First-principles data

Within PET-OMAD-S+D3(BJ) (machine-learned potential), Ga₄Se₃S in P3m1, trigonal is found to have a V/N of 22 Å³ per atom.
Within SevenNet-l3i5 (machine-learned potential), Cr₄MgS₈ in R3m, rhombohedral (uniaxial strain ∥ [112̄0]: +1.5%) (remark: doubtful) is found to have an energy difference ΔE with respect to the unstrained lattice of 0.908 meV per atom and a σ_uniaxial (tensile > 0) of 1.059 GPa.
Within DFT-PBE, c-BN (uniaxial strain ∥ [110]: -2.4%) is found to have a V/N of 6 Å³ per atom. In experiments on unstrained BN (F-43m), the volume is 5.91 Å³/atom (diffraction).
Within DFT-PBE, LaCoAl4 in Pmma is found to have a V/N of 18 Å³ per atom. In the lab, it shows a volume of 18.40 Å³/atom (diffraction).
Within DFT-PBE, NiCo₅Ta₂Ti₂ in P4/mmm, tetragonal is found to have a mean density of states in a window of roughly ±0.2 eV centred on E_F of 1.062 states/eV per atom, a spin polarization ratio near the Fermi energy of 7.56 % and a largest atomic spin magnetic moment of 1.023 Bohr magnetons.
NbLaS₄ in Cm, monoclinic (P = 1 GPa) was studied in PBE+D3(BJ) (remark: doubtful), where its mean density of states in a window of roughly ±0.2 eV centred on E_F equals 0.371 states/eV per atom.
Within PBE+D3(BJ), Pt3TeSe5 in P3m1 (+4.5% biaxial strain in the (0001) plane, other dimensions held) (remark: doubtful: the average over energy may be far from the value at the Fermi level itself, and can even change the other way) is found to have a mean density of states in a window of roughly ±0.2 eV centred on E_F of 0.306 states/eV per atom.
InLa₃Si in Pm3̄m, cubic was studied in DFT-PBE (remark: without LO-TO splitting), where its highest-frequency Γ mode without LO–TO splitting equals 271 cm⁻¹.